## orthorhombic AgHS (Aem2, orthorhombic), nanosheet, layer number N = 1
r²SCAN+D3(BJ) results
hole mass (harmonic mean over directions): 0.463 m_e

## trigonal ordered Sn<sub>0.5</sub>Ge<sub>0.5</sub>Se (P3m1, trigonal), neutral V<sub>Se</sub> center (site 3 of 6), 36-site supercell, all Δμ = 0 relative to the elemental phases
GGA-PBEsol results
formation energy: 2.55 eV

## CdHg5Te6 (P31m)
PET-OMAD-S (machine-learned potential) results
formation energy: -0.17 eV/atom

## tetragonal Na<sub>2</sub>TlNbO<sub>4</sub>(100) surface (I-42m, tetragonal), 14.7 Å thin film
GGA-PBEsol results
ionization energy: 6.15 eV

## Ti4MoIr3 (Fmmm)
MACE-MPA-0 (machine-learned potential) results
volume: 15.0 Å³/atom

## orthorhombic Mn<sub>3</sub>B<sub>4</sub>(100) surface (Immm, orthorhombic), 7.3 Å thin film
HSE results
theoretical band gap: 0.00 eV
measured: bulk Mn3B4 (Immm): band gap = 0 eV (metallic, no gap)

## Nb<sub>2</sub>CuC MAX phase, neutral V<sub>C</sub> center, 32-site supercell, all Δμ = 0 relative to the elemental phases
GGA-PBEsol results
formation energy: 2.46 eV

## CsNiBr3 (P63/mmc), (11-20) surface, 14.8 Å film
r²SCAN results
electron affinity: 4.36 eV

## Nb3MoRu (Cmcm)
PET-OMat-S (machine-learned potential) results
bulk modulus: 215 GPa

## Au3Ag4 (Immm), (010) surface, 8.2 Å film
r²SCAN results
work function: 4.47 eV

## monoclinic Ca<sub>3</sub>YHf<sub>2</sub>As<sub>6</sub> (C2/m, monoclinic)
HSE results
density of states within about 0.4 eV of the Fermi level: 0.223 states/eV per atom

## orthorhombic ordered AlP<sub>0.6</sub>Sb<sub>0.4</sub> (Imm2, orthorhombic)
HSE results
theoretical smallest direct gap: 1.343 eV

## orthorhombic Ti<sub>2</sub>IrRh(001) surface (Cmcm, orthorhombic), 6.4 Å thin film
GGA-PBEsol results
surface energy: 2.41 J/m2

## monoclinic Sr<sub>3</sub>GaSb<sub>3</sub> (P2<sub>1</sub>/c, monoclinic), Cd<sub>Ga</sub> center (site 1 of 2), 1-in-8 replacement
r²SCAN+D3(BJ)-ATM results
remark: doubtful
substitution energy: 0.35 eV

## monoclinic La<sub>3</sub>Ni<sub>7</sub>Cu<sub>2</sub>(100) surface (C2/m, monoclinic), 4.1 Å thin film
r²SCAN+rVV10 results
theoretical band gap: 0.00 eV

## tetragonal Hf<sub>2</sub>Au<sub>3</sub> (I4/mmm, tetragonal)
PET-OMat-S (machine-learned potential) results
formation energy: -0.53 eV/atom

## monoclinic Ca<sub>2</sub>Cr<sub>3</sub>O<sub>8</sub> (C2/m, monoclinic), neutral Cr<sub>Ca</sub> center, 26-atom supercell
GGA-PBEsol results
density of states within about 0.4 eV of the Fermi level: 0.482 states/eV per atom
spin polarisation near the Fermi level: 99.97 %
net spin moment of the cell: 16 μB
largest spin moment on one atom: 2.387 μB

## MoCo2Al (P4/mmm)
MS1 results
remark: doubtful: it includes the strain energy of another functional's geometry
formation energy: -0.31 eV/atom

## rhombohedral Sr<sub>3</sub>CaPt<sub>2</sub>Pd (R3m, rhombohedral)
PET-OMat-S (machine-learned potential) results
shear modulus (Hill average): 18.43 GPa
Young's modulus (Hill average): 48.20 GPa
highest zone-centre vibration of the computed cell: 173.8 cm⁻¹
energy of mixing from Ca4Pt2Pd and Sr4Pt2Pd in the R-3m structure: 15.24 meV/atom
Poisson's ratio (Hill average): 0.307
longitudinal speed of sound in a polycrystal: 3.127 km/s

## monoclinic LiTl<sub>2</sub>SbCl<sub>6</sub> (C2/m, monoclinic), Sn<sub>Sb</sub> center, 1-in-4 replacement
HSE results
substitution energy: -0.06 eV

## GaO (Immm), (010) surface, 4.0 Å film
HSE results
theoretical smallest direct gap: 3.729 eV

## tetragonal ordered Hf<sub>0.5</sub>Zr<sub>0.5</sub>O<sub>2</sub>(110) surface (I4<sub>1</sub>/amd, tetragonal), 3.6 Å thin film
GGA-PBEsol results
surface energy: 1.00 J/m2

## α-PbO2-type SnO2 (Pbcn), Ir substituting for Sn, 1 in 8
HSE results
theoretical gap between filled and empty levels: 2.016 eV
net spin moment of the cell: 1 μB
largest spin moment on one atom: 0.590 μB

## wolframite-type nickel molybdate, Nb<sub>Ni</sub> center, 1-in-4 replacement
r²SCAN results
remark: not the ground state; doubtful
theoretical widest gap near the Fermi level: 0.780 eV
theoretical gap between filled and empty levels: 0.000 eV
measured: undoped NiMoO4 (P2/c): band gap = 1.7 eV (polycrystal, 295 K, optical reflectance edge)